First-principles data

- WC-type NbN: DFT (PBEsol) (remark: doubtful) c-axis unscreened plasma energy 1.395 eV; vs measured: NbN (Fm-3m): plasma energy 8.89 eV (film, Drude-Lorentz fit to a published dielectric function)